Simulation summary

wurtzite ClCu / GGA-PBE / cell volume per atom: 20.1 A^3/atom [lab value: volume = 21.25 Å³/atom (diffraction)]
tetragonal InP (space group No. 129) / PBE+D3(BJ) / cell volume per atom: 21.2 A^3/atom [lab value: InP (F-43m): volume = 25.41 Å³/atom (diffraction)]
orthorhombic NbO4Ti (space group No. 65) / MACE-MPA-0 (machine-learned potential) / cell volume per atom: 11.5 A^3/atom
Y2Lu2S3O3 (space group C2) / GGA-PBE / cell volume per atom: 20.3 A^3/atom